{"formula": "Zr2As2O", "sg": "C2/m, monoclinic", "xc": "LDA", "N(E) within ~0.2 eV of E_F [states/eV per atom]": 0.193}
{"formula": "PdNi2Sn", "sg": "P4/mmm, tetragonal", "xc": "PET-OMat-S (machine-learned potential)", "formation energy per atom [eV atom⁻¹]": -0.26}
{"formula": "SrMgF4", "sg": "I4_1/a, tetragonal", "xc": "r2SCAN", "remark": "doubtful", "hole effective mass m_h* harmonically averaged over directions [m_e]": 8.053}
{"formula": "fct CoPt", "case": "-1% [001] uniaxial strain", "measured": "unstrained CoPt (P4/mmm): net moment 1.2 μB/atom", "xc": "optB88-vdW", "net magnetization [μB per atom]": 1.10}
{"formula": "Zr2Ti2Ru", "sg": "R-3m, rhombohedral", "xc": "r2SCAN", "N(E) within ~0.2 eV of E_F [states/eV per atom]": 0.670}
{"formula": "Ge3Se4O2", "sg": "P1, triclinic", "case": "+1.2% (010) biaxial strain", "xc": "r2SCAN", "lowest q = 0 optical phonon frequency ν_opt (minus sign if imaginary) [cm⁻¹]": 46.99, "mean electronic dielectric constant ε_∞": 6.327, "mean long-wavelength refractive index": 2.515}
{"formula": "TiCu2Ga", "sg": "F-43m, cubic", "xc": "WC", "N(E) within ~0.2 eV of E_F [states/eV per atom]": 0.510, "mean carrier speed at the Fermi energy [10⁵ m/s]": 3.812}
{"formula": "TaMoS3Te", "sg": "P3m1, trigonal", "case": "-1% (0001) biaxial strain", "xc": "r²SCAN+D3(BJ)", "spin polarization around the Fermi energy [%]": -52.45, "maximum spin magnetic moment on a single atom [Bohr magnetons]": 0.360, "strain energy [meV per atom]": 2.533, "mean in-plane stress (negative in compression) [GPa]": -1.904}
{"formula": "SrPt2ZnMg", "sg": "I-4m2, tetragonal", "xc": "PET-OMAD-S (machine-learned potential)", "formation energy per atom [eV atom⁻¹]": -0.69}
{"formula": "MgZnTe2", "sg": "P-4m2, tetragonal", "case": "+1.5% (100) biaxial strain", "xc": "PBEsol on HSE06 bands+SOC", "300 K electron mobility averaged over x, y and z [cm2/V·s]": 574.9, "mean electron mobility in the plane of strain at 300 K [cm2/V·s]": 583.5, "electron mobility perpendicular to the strained plane at 300 K [cm2/V·s]": 557.6, "directionally averaged hole mobility at 300 K [cm2/V·s]": 81.74, "mean μ_p within the strained plane at T = 300 K [cm2/V·s]": 50.84, "hole mobility perpendicular to the strained plane at 300 K [cm2/V·s]": 143.6}
{"formula": "TaNi6Cu", "sg": "P-6m2, hexagonal", "xc": "r²SCAN+rVV10", "formation energy per atom [eV atom⁻¹]": -0.10}
{"formula": "Mn2Fe2HfZrSi4", "sg": "C222, orthorhombic", "xc": "PBEsol+DMFT", "maximum PM-phase persistent d-shell moment [Bohr magnetons]": 2.527, "max. instantaneous d moment [Bohr magnetons]": 2.918}
{"formula": "BiAlF6", "sg": "R-3", "xc": "PBEsol+D3", "remark": "doubtful: it relaxed to a cell whose proportions differ from the given one's by over 8%", "Debye temperature Θ_D from the average sound velocity [K]": 301.1}
{"formula": "HfLiNi", "sg": "I4mm, tetragonal", "xc": "optPBE-vdW", "formation energy per atom [eV atom⁻¹]": -0.10}
{"formula": "Ga2Al5As2Sb5", "sg": "R3m, rhombohedral", "case": "ε = +2.4% along [0001], all other strain components zero", "xc": "PBEsol", "strain energy [meV per atom]": 5.356, "applied uniaxial stress (σ > 0 for tension) [GPa]": 2.595}
{"formula": "KNaLiSb", "sg": "R3m, rhombohedral", "xc": "r2SCAN", "formation energy per atom [eV atom⁻¹]": -0.59}